First-principles data

[GGA-PBEsol] RbKZn₂F₆ (Fm3̄m): calculated E_gap = 3.71 eV
[r²SCAN] Y₆Al₂C (Fm3̄m): volume per atom = 25.4 Å³/atom
[r²SCAN+SOC] HfNi₆Sn (P4/mmm): density of states within about 0.2 eV of the Fermi energy = 0.370 states/eV per atom
[rVV10] Zr₂SnSe₆ (P3̄m1): lowest optical phonon frequency at Γ (imaginary shown as negative) = 19.28 cm-1
[r²SCAN+D3(BJ)] ZrMoS₂SeTe (P1): calculated E_gap = 0.00 eV
[r²SCAN] TaNb₃Mo₄ (Pmmm): volume per atom = 16.7 Å³/atom
[r²SCAN] Eu₂PdCuP₂ (P6̄m2), at the lattice parameters of Ca₂PdCuP₂: magnetic moment per atom = 2.25 μB/atom
[GGA-PBEsol] PdCu3N (Pm-3m): density of states within about 0.2 eV of the Fermi energy = 0.097 states/eV per atom
[r²SCAN] delta-WN (P-6m2) (remark: without LO-TO splitting): highest Γ-point phonon frequency = 476 cm-1
[GGA-PBEsol] LiZrPdIn (F4̄3m): direction-averaged hole mass m_h (harmonic mean) = 0.677 mₑ, VRH shear modulus G = 64.25 GPa, E_VRH = 162.9 GPa, elastic stiffness coefficient c11 = 167.7 GPa, elastic stiffness coefficient c12 = 91.53 GPa
[HSE] RhCu₂Zn₄ (I4/mmm) (remark: doubtful: it includes the strain energy of another functional's geometry): heat of formation = -0.27 eV/atom
[HSE] B2 AuMg (Pm3̄m): volume per atom = 17.7 Å³/atom; vs lab value: volume 17.48 Å³/atom (diffraction)
[MS1] Ni₇Ge (Fm3̄m), +1.2% (001) biaxial strain: density of states within about 0.2 eV of the Fermi energy = 0.788 states/eV per atom, spin polarization P close to the Fermi level = -59.46 %, maximum site-projected spin moment = 0.935 μB
[GGA-PBEsol] Ag₂CdSnSTe₃ (Cm), uniaxial [010] strain of -3%, laterally clamped (remark: without LO-TO splitting): highest Γ-point phonon frequency = 298 cm-1
[r²SCAN+rVV10] CoPt₈ (I4/mmm): density of states within about 0.2 eV of the Fermi energy = 1.028 states/eV per atom, spin polarization P close to the Fermi level = -15.86 %, maximum site-projected spin moment = 2.331 μB
[r²SCAN+rVV10] yttrium(III) bromide (C2/m): volume per atom = 34.4 Å³/atom
[r²SCAN] Li₃Sc₃Ag₃Al₂Ga (Imm2), -0.5% (001) biaxial strain: cell parameter a = 4.532 Å, b = 13.60 Å, c lattice constant = 6.478 Å, calculated density = 5.016 g cm⁻³, mean nearest-neighbour (NN) spacing = 2.766 Å, shortest Ga–neighbor distance in the first coordination shell = 2.763 Å
[PET-OMAD-S (machine-learned potential)] α-tin monotelluride: θ_D from the mean sound velocity = 191.2 K; vs lab value: SnTe (phase not stated): Debye temperature 132 K (85 to 250 K, from Mössbauer recoil-free fraction, Mössbauer effect)
[GGA-PBEsol] LuYO3 (P21/m), on the lattice of LaYO3: calculated min. direct gap = 3.009 eV
[HSE] NiAs-type scandium monotelluride: volume per atom = 25.3 Å³/atom
[HSE] SrMgZnGa₂ (I4̄m2) (remark: doubtful: it includes the strain energy of another functional's geometry): heat of formation = -0.35 eV/atom
[PET-OMat-S (machine-learned potential)] SrCa₃S₄ (P4/mmm): lowest optical phonon frequency at Γ (imaginary shown as negative) = 74.26 cm-1
[r²SCAN] Zn₄Cu₂Ga (I4/mmm), at the lattice parameters of Au₄Cu₂Ga: mean nearest-neighbour (NN) spacing = 2.668 Å, average Zn-site bond length (10 nearest neighbors) = 2.770 Å
[GGA-PBEsol] TaNb5N6 (P-62m): density of states within about 0.4 eV of the Fermi energy = 0.211 states/eV per atom, VRH shear modulus G = 216.2 GPa, E_VRH = 536.7 GPa, maximum zone-centre vibrational frequency of the computational cell = 663.4 cm-1, ΔE_mix vs. P63/mmc NbN and P63/mmc TaN = -2.707 meV atom⁻¹, VRH Poisson's ratio = 0.241